Computed values

According to BEEF-vdW, LaScCu2 (P4/mmm) has a computed E_gap of 0.00 eV.

At the PBE0 level, GaIn4As3P2 (No. 160) shows a computed E_gap of 1.14 eV.

When Se (hexagonal selenium, P3121) at ambient pressure is measured, the band gap is 1.8 eV (quoted experimental value). According to HSE06+D3(BJ), trigonal Se (at 2 GPa) has a computed E_gap of 1.23 eV.

According to HSE12, V6CuNi (No. 200) has a computed E_gap of 0.00 eV.

According to HSE06 hybrid DFT, spinel CdIn2O4 (+1.2% biaxial strain in the (111) plane) has a computed E_gap of 2.45 eV.

At the HSE06 hybrid DFT level, Sc2TiC2 (No. 15) shows a computed E_gap of 0.00 eV.

At the HSE06 hybrid DFT level, BaSrInRh3O8 (R3m) shows a computed E_gap of 3.07 eV.

At the DFT-LDA level, PbCd4TeSe4 (No. 8) shows a computed E_gap of 1.14 eV.

At the rSCAN level, Pt5InP (No. 123) (on the lattice of Pt5AlP) shows a computed E_gap of 0.00 eV.

At the WC level, Zr2TaNb5O12 (P1) shows a computed E_gap of 0.91 eV.

According to HSE03, D022 VAl3 has a computed E_gap of 0.00 eV.

At the GW (G₀W₀@r2SCAN) level, NiO2F2 (No. 2) (on the lattice of PdO2F2) shows a computed E_gap of 2.38 eV.

Experiment gives unstrained W2B (I4/mcm) a band gap of 0 eV (a metal, no gap). According to DFT (PBEsol), W2B (I4/mcm) (-0.75% biaxial strain in the (110) plane) has a computed E_gap of 0.00 eV.

According to HSE06 hybrid DFT, Ca6InGaO2 (No. 225) has a computed E_gap of 0.00 eV.

At the PBEsol+SOC level, Ta2V2WMo (P4mm) (on the lattice of Ta2V2WCr) shows a computed E_gap of 0.00 eV.

According to r2SCAN meta-GGA, Ca2RuPtO6 (C2/m) has a computed E_gap of 0.00 eV.